Benchmark for Tb(OH)2Cl (P21/m)

Volume. Calculations give 11.54 Å³/atom with r²SCAN+rVV10 and 11.92 Å³/atom with DFT-r2SCAN. Measurements give 11.88 Å³/atom (140 K, diffraction).